DFT results

crystal  symmetry  case  theory  result  experiment
orthorhombic Y₂Se₃  Fddd, orthorhombic  -  r2SCAN+rVV10  theoretical density 4.82 g/cm^3; energy relative to competing phases -69 meV/atom; crystal binding energy relative to isolated atoms 5.55 eV/atom  density = 5.13 g/cm³
rhombohedral MnCO₃  R3, rhombohedral  -  r2SCAN+U  average volume per atom 10.5 A^3/atom  MnCO3 (R-3c): volume = 10.29 Å³/atom (295 K, diffraction)
trirutile FeMgLiF₆  P4₂nm, tetragonal  element: Li  r2SCAN+U  average binding energy of the Li atoms 6.82 eV/atom; average potential vs. Li metal for complete Li removal 6.82 V; volume expansion on Li insertion, relative to the empty host -0.5 %; decomposition energy after full lithium extraction (negative if stable) 44 meV/atom; mean Li extraction potential from full to zero Li content 6.82 V  -
Rh3B2  P63/mmc  -  DFT (r2SCAN)  theoretical density 9.77 g/cm^3; energy relative to competing phases -4 meV/atom; crystal binding energy relative to isolated atoms 6.12 eV/atom; total DOS at the Fermi energy 0.42 per eV per atom  -